First-principles data

Calculations on niobium triselenide (space group P21/m) with OFR2 yield an a-axis length of 10.137 Å, a b lattice parameter of 3.482 Å, a c-axis lattice parameter of 15.575 Å and a β angle of 108.82 degrees.
Measurements on Ba2SiO4 (Pnma) find a = 7.507, b = 5.811, c = 10.22 Å (powder XRD, on the paper's own axes). With r2SCANh, we obtain for orthorhombic dibarium silicate an a-axis length of 7.507 Å, a b lattice parameter of 5.792 Å and a c-axis lattice parameter of 10.240 Å.
Experimentally, CsAuBr3 (I4/mmm) has a = 7.787 Å (tetragonal distorted perovskite, single crystal, 298 K, single-crystal X-ray diffraction). Calculations on tetragonal CsAuBr3 perovskite with revPBE yield an a-axis length of 8.318 Å and a c-axis lattice parameter of 12.430 Å.
When CsAuI3 (I4/mmm) is measured, a = 8.285, c = 12.085 Å (tetragonal distorted perovskite, single crystal, 298 K, single-crystal X-ray diffraction). Calculations on tetragonal CsAuI3 perovskite with r2SCAN-L yield an a-axis length of 8.366 Å and a c-axis lattice parameter of 12.231 Å.
Experiment gives Ru2TiGe (Fm-3m) a = 6.034 Å (polycrystal, 300 K, powder X-ray diffraction). Calculations on Ru2TiGe (space group Fm-3m) with LAK yield an a-axis length of 6.107 Å.
Experimentally, BaIrO3 (Pm-3m) has a = 4.101 Å (diffraction). Calculations on cubic perovskite barium iridium trioxide with GGA-PBE yield an a-axis length of 4.060 Å.
In experiments on Ti3Ir (Pm-3n), a = 5.008 Å (A15). Calculations on A15 Ti3Ir with RPBE yield an a-axis length of 5.053 Å.
In the lab, HfPtSn (F-43m) shows a = 6.31 Å (diffraction). Calculations on half-Heusler HfPtSn with r2SCAN meta-GGA yield an a-axis length of 6.344 Å.